monoclinic LaPt₃B in Pm, neutral B-on-Pt antisite defect (12-fold site), 30-atom cell by HSE06 -> density of electronic states g(E) within roughly 0.4 eV on either side of the Fermi level 0.239 states/eV per atom
wurtzite indium monoarsenide in P6₃mc by r2SCAN -> bulk elastic modulus 57 GPa [experiment: InAs (F-43m): bulk modulus = 58 GPa]
(112̄0) hexagonal BaPtZn surface in P6̄m2, 8.8 Å film by PBEsol (remark: doubtful) -> density of electronic states g(E) within roughly 0.2 eV on either side of the Fermi level 0.416 states/eV per atom
monoclinic Sc₄Ni₆Sn₃Ge in Pm by PBEsol -> average volume per atom 15.9 Å³ per atom
tetragonal Sc₅RuPd₄ in P4/mmm by PBEsol -> density of electronic states g(E) within roughly 0.4 eV on either side of the Fermi level 0.582 states/eV per atom
monoclinic Bi₂Sb₃GaTe₉ in Cm by r2SCAN+D3(BJ) -> average volume per atom 32.8 Å³ per atom
rhombohedral Hf₂V₃Fe in R3̄m by SCAN -> density of electronic states g(E) within roughly 0.4 eV on either side of the Fermi level 0.973 states/eV per atom
rhombohedral In₆TeO₁₂ in R3̄, substitutional S on the O site (2-fold site), 4.17% S by mBJ -> theoretical largest gap near EF 2.667 eV, theoretical energy of the lowest unoccupied state relative to the highest occupied state 2.667 eV
Mn2Cl2BrI in Cm by vdW-DF-cx -> largest local spin magnetic moment μ_spin 4.488 μB
trigonal Ga₄Al₄Te₃SeS₄ in P3m1 by M06-SX -> theoretical VBM–CBM gap 1.82 eV
(100) monoclinic Hf₅In₂ surface in C2/m, 18.9 Å film by PBEsol -> γ_surf 2.00 J/m²
trigonal Sc₆PtSn₂ in P31m, substitutional Sb on the Sn site, 1 in 12 by r2SCAN -> a-axis lattice constant 7.982 angstrom, c-axis length 3.680 angstrom, average bond length at the dopant site (9 nearest neighbors) 3.043 angstrom, change in average atomic volume -0.032 %
Ir4Co5, (110) film, about 11 Å thick ({100} on the underlying cubic axes), with Ru for the outermost Co by r2SCAN -> theoretical VBM–CBM gap 0.00 eV
(112̄0) rhombohedral Hf₃RhS₆ surface in R3̄, 12.1 Å film by HSE06 (remark: doubtful: it includes the strain energy of another functional's geometry) -> γ_surf 0.53 J/m²
(112̄0) trigonal Co₆PdNi surface in P3m1, 6.3 Å film by BEEF-vdW -> work function Φ 4.69 eV
(010) orthorhombic WCo₅Pt₆ surface in Cmmm, 5.7 Å film by r2SCAN+rVV10 -> theoretical VBM–CBM gap 0.00 eV
Ti2SnN in R3m, (11-20) surface, 7.7 Å film by r2SCAN -> density of electronic states g(E) within roughly 0.2 eV on either side of the Fermi level 0.579 states/eV per atom
tetragonal MgPtAl₅ in P4/mmm, substitutional Ga on the Al site (11-fold site), 1 in 20 by r2SCAN+SOC -> density of electronic states g(E) within roughly 0.4 eV on either side of the Fermi level 0.309 states/eV per atom
orthorhombic PbCd₃Se₂TeS in Fmm2 by PBEsol -> hole effective mass mh* harmonically averaged over directions 1.787 mₑ
orthorhombic Au₅Ag₆Sn in Immm by PET-MAD-S 1.6 (machine-learned potential) -> bulk elastic modulus 100 GPa
orthorhombic Sc₂Ag₂Al in Cmmm by r2SCAN -> density of electronic states g(E) within roughly 0.2 eV on either side of the Fermi level 0.756 states/eV per atom
tetragonal In₃S₄ in I4₁/amd by PBEsol -> a-axis lattice constant 7.769 angstrom, c-axis length 11.00 angstrom
orthorhombic Mg₂Pd₈Zn in Cmmm, substitutional Cd on the Mg site, 1 in 6 by r2SCAN -> density of electronic states g(E) within roughly 0.4 eV on either side of the Fermi level 0.697 states/eV per atom
monoclinic ScZrCoGe₂ in C2/m by HISS -> density of electronic states g(E) within roughly 0.4 eV on either side of the Fermi level 0.260 states/eV per atom
rhombohedral Fe₂₅Ir₂ in R3m, far pair by PET-OMat-S (machine-learned potential) -> pair interaction energy E_int (negative values indicate attraction) -0.028 eV
hexagonal TiNiC in P6̄2m, neutral vacant C site (next to 3 Ni and 6 Ti), 27-atom cell by HLE17 -> density of electronic states g(E) within roughly 0.4 eV on either side of the Fermi level 0.613 states/eV per atom
trigonal RbCrS₂O₈ in P3̄ by HSE06 -> a-axis lattice constant 4.829 angstrom, c-axis length 8.558 angstrom [experiment: a = 4.785, c = 8.368 Å (298 K, neutron powder diffraction)]
tetragonal Ca₂Pd₄Ga₃Si in P4̄m2 by HSE06 (remark: doubtful: it includes the strain energy of another functional's geometry) -> E_form -0.81 eV atom⁻¹
rhombohedral LaYGeSe in R3m, substitutional Si on the Ge site, 1 in 7 by PBEsol (remark: doubtful: the average over energy may be far from the value at the Fermi level itself, and can even change the other way) -> density of electronic states g(E) within roughly 0.4 eV on either side of the Fermi level 0.361 states/eV per atom
tetragonal NiSn₂ in I4/mcm by PBEsol -> density of electronic states g(E) within roughly 0.4 eV on either side of the Fermi level 0.456 states/eV per atom
Au13Cu2 in P-1, (110) surface, 7.9 Å film by SG4 -> density of electronic states g(E) within roughly 0.2 eV on either side of the Fermi level 0.286 states/eV per atom
TiTaB3 in Cmcm, (001) surface, 9.2 Å film by r2SCAN+SOC -> density of electronic states g(E) within roughly 0.2 eV on either side of the Fermi level 0.318 states/eV per atom